Computed values

We ran DFT (PBEsol) on the Ag-Co-Sn compound Ag2CoSn (P4/nmm) (under +2.4% shear between [001] and [110]) and found that its density of states within about 0.2 eV of the Fermi level is 0.469 states/eV per atom, its energy relative to the unstrained cell is 0.914 meV/atom and its shear stress is 0.829 GPa.
We ran LAK on CoNiAl (F-43m) and found that its calculated band gap is 0.00 eV.
We ran DFT (PBE) on In2SeS (Pmn2_1) (-0.8% (001) biaxial strain) and found that its volume is 27.3 Å³ per atom.
When scandium orthophosphate (ScPO4) (I-4) is calculated with DFT (r2SCAN) (remark: without LO-TO splitting), the highest zone-center phonon is 1104 cm⁻¹.
We ran PBE+D3(BJ) on Mo2SeTe3 (P3m1) (-2.25% biaxial strain in the (0001) plane, other dimensions held) and found that its mean in-plane stress, positive in tension is -4.468 GPa.
We ran DFT (r2SCAN) on potassium lead bromide (K2PbBr6) (P4/mnc) and found that its density is 4.134 g/cm³, its mean distance to the nearest neighbour is 2.888 Å, its lattice constant a is 7.369 Å, its lattice constant c is 11.31 Å and its mean distance from the Pb site to its 6 nearest neighbours is 2.722 Å.
When yttrium aluminum indium nitride (Y3Al2InN6) (P31m) is calculated with rev-vdW-DF2, the hole mass (harmonic mean over directions) is 2.301 m_e.
We ran LDA (VWN) on Mn6IrPd (P-6m2) and found that its density of states within about 0.2 eV of the Fermi level is 0.757 states/eV per atom.
We ran DFT (PBE) on tantalum nickel germanide (Ta2Ni3Ge) (P6_3/mmc) and found that its formation energy is -0.33 eV per atom.
We ran PET-OMAD-S (machine-learned potential) on Mo3InTe3 (P63/m) (-3% biaxial strain in the (0001) plane) and found that its energy relative to the unstrained cell is 7.224 meV/atom and its mean in-plane stress, positive in tension is -1.720 GPa.
When the Ti-Nb-Ru compound TiNbRu2 (P4/mmm) (under +3.6% shear between [110] and [001]) is calculated with PET-OMat-S (machine-learned potential), the energy relative to the unstrained cell is 5.155 meV/atom and the shear stress is 3.002 GPa.
We ran DFT (r2SCAN) on the Mg-Ag-Pt compound Mg2AgPt (Fm-3m) (external pressure of 8 GPa) and found that its volume is 15.5 Å³ per atom.
When lithium silver oxide (Li7AgO4) (P-43m) (with the lattice vectors of NaLi7O4) is calculated with rSCAN, the calculated smallest direct gap is 3.228 eV.
We ran DFT (PBE) on iridium platinum germanide (IrPtGe2) (Pmc2_1) (-2.4% (010) biaxial strain) and found that its volume is 16.0 Å³ per atom.
We ran DFT (LDA) on copper indium gallium selenide (Cu2InGaSe4) (I-4) (under +1.5% shear between [001] and [100]) and found that its energy relative to the unstrained cell is 0.586 meV/atom and its shear stress is 0.568 GPa.
Measurements on unstrained CrSb2 (marcasite, Pnnm) find an ordered moment of 1.94 μB (for Cr, neutron diffraction). When chromium diantimonide (CrSb2) (Fdd2) (+1.5% (010) biaxial strain) is calculated with DFT (PBE), the density of states within about 0.4 eV of the Fermi level is 0.328 states/eV per atom, the largest spin moment on one atom is 2.689 μB, the energy relative to the unstrained cell is 4.660 meV/atom and the mean in-plane stress, positive in tension is 2.132 GPa.
When magnesium copper oxide (Mg5CuO6) (P2/m) is calculated with DFT (PBE), the density is 4.034 g/cm³, the mean distance to the nearest neighbour is 2.070 Å, the lattice constant a is 5.172 Å, the lattice constant b is 3.034 Å, the lattice constant c is 7.376 Å and the β of the conventional cell is 91.53 °.
Experiment gives Cu (Fm-3m) a shear modulus of 48 GPa (bulk), a Young's modulus of 130 GPa (fcc, 298 K), a C11 of 168.4 GPa (single crystal, 300 K, adiabatic) and a C12 of 121.4 GPa (single crystal, 300 K). We ran DFT (LDA) on copper (Cu) (Fm-3m) and found that its density of states within about 0.2 eV of the Fermi level is 0.279 states/eV per atom, its mean Fermi velocity is 11.50 10⁵ m/s, its shear modulus (Hill average) is 71.43 GPa, its Young's modulus (Hill average) is 191.6 GPa, its elastic constant C11 is 248.3 GPa and its elastic constant C12 is 177.9 GPa.
When Al5P2As2Sb (Imm2) is calculated with DFT (LDA), the electron effective mass is 0.37 electron masses.
When GeSi2O6 (C222) is calculated with HSEsol, the calculated band gap is 6.33 eV.
We ran PET-MAD-S 1.6 (machine-learned potential) on MgCuH3F (Amm2) and found that its shear modulus (Hill average) is 24.34 GPa and its Young's modulus (Hill average) is 62.53 GPa.
We ran DFT (PBEsol) on Cd8S5Se3 (P3m1) and found that its formation energy is -0.59 eV per atom.
When lithium zinc oxide (Li2ZnO2) (P2_1/c) is calculated with hybrid DFT (HSE06), the calculated smallest direct gap is 3.888 eV.
When V6BC3 (Amm2) is calculated with DFT (LDA), the calculated band gap is 0.00 eV.
We ran DFT (LDA) on AlB5P6 (P-62m) and found that its hole mass (harmonic mean over directions) is 0.650 m_e.
When Al2TeSe (R3m) is calculated with PBE+D3(BJ) (remark: doubtful), the mean electronic relative permittivity is 7.767 and the long-wavelength refractive index (mean over directions) is 2.787.
We ran DFT (PBE) on cadmium germanium nitride (CdGeN2) (R3m) and found that its volume is 14.3 Å³ per atom.
We ran DFT (PBE) on a two-dimensional structure of hafnium bismuth chloride (HfBiCl) (in-plane ε_xx = ε_yy = +1%) (remark: doubtful) and found that its work function is 3.82 eV.
We ran DFT (PBEsol) on tungsten niobium carbide (WNbC2) (Pmm2) and found that its density of states within about 0.2 eV of the Fermi level is 0.607 states/eV per atom and its mean Fermi velocity is 3.713 10⁵ m/s.
We ran DFT (PBE) on CsNaF2 (R-3m) and found that its volume is 20.1 Å³ per atom.
We ran DFT (r2SCAN) on boron nitride (BN) (P-6m2) (remark: doubtful: it includes the strain energy of another functional's geometry) and found that its energy relative to the P63/mmc structure is -1.83 meV/atom.
We ran BLYP on the Pt-Pd-Ni compound PtPdNi2 (C2/m) and found that its volume is 14.2 Å³ per atom.